First-principles data

Compound	Symmetry	Case	Theory	Result	experiment
Ba3Lu4O9	R3	-	r2SCAN	unit-cell edge length a 5.999 Å; lattice parameter c 24.87 Å; crystallographic density D_x 8.071 g/cm^3; avg. NN distance r_NN 2.270 Å	a = 6.03, c = 24.753 Å
Al2AsSb	P3m1	2 GPa	r2SCAN	unit-cell edge length a 4.137 Å; lattice parameter c 6.840 Å; crystallographic density D_x 4.105 g/cm^3; avg. NN distance r_NN 2.498 Å; d_min(Al–first shell) 2.450 Å; first-shell Al bond distance (max.) 2.647 Å	-